PET-OMat-S (machine-learned potential) predicts that Mg3Ir2PtIn3 (P-62m, No. 189) has a volume per atom of 18 Å³ per atom.
vdW-DF-cx predicts that BaTaSe3 (P63/mmc, No. 194) has a D(E) averaged from about 0.2 eV below to about 0.2 eV above EF of 0.379 states/eV per atom.
PBEsol gives the hexagonal vanadium disilicide(11-20) surface (7.6 Å film) a WF of 4.4 eV. In the lab, VSi2 (P6422) shows a work function of 4.63 eV (photoemission in ultrahigh vacuum).
PBEsol gives AuSn2Sb (R-3m, No. 166) a minimum optical phonon frequency ω_min at the Γ point (imaginary modes negative) of 72.48 cm^-1.
PBEsol predicts that the FePd2Zn(1 1 0) surface (P4/mmm, No. 123) (5.9 Å film) has a nearest-neighbor distance averaged over all atoms of 2.580 Å, a z_max − z_min of the slab's atomic positions of 4.260 Å and a separation of the closest pair of atoms of 2.539 Å.
LDA gives a neutral Mo-on-Cu antisite in TiMoCu (P4/nmm) (24-atom cell) a D(E) averaged from about 0.4 eV below to about 0.4 eV above EF of 0.667 states/eV per atom.
HSE06+D3(BJ) gives Br substituting for Te in Sb2Se2Te (R3m) (1 in 7) a substitution energy of 0.1 eV.
r²SCAN predicts that Co5Ni2Al7 (P-1, No. 2) has a lattice parameter a of 4.027 Å, a cell parameter along the b axis of 6.364 Å and a unit cell dimension c of 6.977 Å.
r²SCAN gives the MgB2C2(0 0 1) surface (Pnnm, No. 58) (5.5 Å film) an E_vac − E_CBM of 3.7 eV.
HSE06 gives the MgBi2O4(0 1 0) surface (C2/m, No. 12) (8.4 Å film) a nearest-neighbor distance averaged over all atoms of 2.008 Å, a z_max − z_min of the slab's atomic positions of 6.670 Å and a separation of the closest pair of atoms of 1.917 Å.
r²SCAN gives the TlInF3(0 1 0) surface (C2/m, No. 12) (8.7 Å film) a theoretical band gap of 2.5 eV.
r²SCAN predicts that YRu4P2 (P42/mnm, No. 136) has a D(E) averaged from about 0.4 eV below to about 0.4 eV above EF of 0.716 states/eV per atom.
HSE06 predicts that the point defect O_F in KSnF3 (potassium trifluorostannate(II)) (R-3, No. 148) (16.7% O) has a theoretical largest spacing between adjacent energy levels near the Fermi level of 2.187 eV, a theoretical ε(lowest unoccupied) − ε(highest occupied) of 1.642 eV and a net μ_spin per cell of 1 μB.
r²SCAN predicts that Bi substituting for Te (next to 2 Pt and 1 Sn) in SnPtS2Te2 (Imm2) (1 in 8) has a lattice parameter a of 7.576 Å, a cell parameter along the b axis of 7.965 Å, a unit cell dimension c of 10.63 Å, a mean dopant–neighbour distance over the 3 closest atoms of 2.818 Å and a per-atom volume change ΔV/V0 of 0.156 %.
PBEsol+SOC gives the point defect Co_Al in chalcopyrite silver aluminum diselenide (1 in 8) (remark: doubtful: the moment doesn't fit the electron count, so bands are partly filled on this k-mesh) a net μ_spin per cell of 3.882 μB, a maximum local spin moment of 2.257 μB and a largest magnitude of the atomic orbital moment μL of 0.151 μB.
HSE06 gives Zn6S5Se (C222, No. 21) a lattice parameter a of 5.472 Å, a cell parameter along the b axis of 16.41 Å and a unit cell dimension c of 5.471 Å.
PBEsol predicts that the point defect V_Ag^{×} in CsAgSiAs2 (C2/m, No. 12) (30-atom cell) (remark: doubtful) has a net μ_spin per cell of 0.498 μB and a maximum local spin moment of 0.070 μB.
EAM (force field) predicts that the Ti2CuAl(0 0 1) surface (P21/m, No. 11) (15.0 Å film) has a surface energy of 1.6 J m-2.
HSE06 gives the Au2In6Sn(10-10) surface (P-3m1, No. 164) (16.1 Å film) (remark: doubtful) a D(E) averaged from about 0.2 eV below to about 0.2 eV above EF of 0.289 states/eV per atom.
EAM (force field) gives the TaPt2(0 0 1) surface (Pnma, No. 62) (4.3 Å film) a surface energy of 2.3 J m-2.
SevenNet-l3i5 (machine-learned potential) predicts that Be substituting for Ag in L12 Pt3Ag (Pm-3m) (1 in 8) has a substitution energy of -1.3 eV.
r2SCAN+D3(BJ) gives In4Se5S3 (Cm, No. 8) (remark: doubtful) a mean clamped-ion dielectric constant of 8.244 and a long-wavelength index of refraction (isotropic average) of 2.871.
HSE06 gives BeHgS2 (I-42d) a theoretical largest spacing between adjacent energy levels near the Fermi level of 2.520 eV and a theoretical ε(lowest unoccupied) − ε(highest occupied) of 2.520 eV.
HSEsol gives the point defect Pt_Ag in Ba3MgAg2 (P4/mmm, No. 123) (1 in 8) a D(E) averaged from about 0.4 eV below to about 0.4 eV above EF of 0.755 states/eV per atom.
SOGGA gives Pb8Sn2Se6Te3S (Pm, No. 6) an enthalpy of mixing ΔH_mix from the R3m end members Pb4SnSe3Te2 and Pb4SnSe3S2 of 6.472 meV atom⁻¹.
r²SCAN gives La4TeSe2S5 (P1, No. 1) a ⟨dNN⟩ for Te of 3.119 Å.
r2SCAN+SOC predicts that the point defect B_i^{×} in Y6BiSe5 (C2/m, No. 12) (36-atom cell) has a D(E) averaged from about 0.4 eV below to about 0.4 eV above EF of 0.409 states/eV per atom.
r²SCAN gives the point defect V_C^{×} in Ti4CSb2P (P-3m1, No. 164) (32-atom cell) a D(E) averaged from about 0.4 eV below to about 0.4 eV above EF of 0.624 states/eV per atom.
AM05 predicts that the point defect Hf_Nb (next to 3 C and 3 N) in Nb2MoCN2 (P3m1, No. 156) (1 in 8) (remark: doubtful: it includes the strain energy of another functional's geometry) has a substitution energy of -0.2 eV.
LDA predicts that the point defect Sn_As (site 4 of 8) in In5Ga3As8 (Pm, No. 6) (1 in 16) (remark: doubtful: the moment doesn't fit the electron count, so bands are partly filled on this k-mesh) has a theoretical ε(lowest unoccupied) − ε(highest occupied) of 0.000 eV.
AM05 predicts that the (001) surface of monoclinic wolframite-type CuWO4 (P2/c) (7.5 Å film) (remark: not the ground state; doubtful: it includes the strain energy of another functional's geometry) has a surface energy of 0.8 J m-2.
PBEsol predicts that the MgTi(1 0 1) surface (P4/nmm, No. 129) (16.4 Å film) has a WF of 3.6 eV.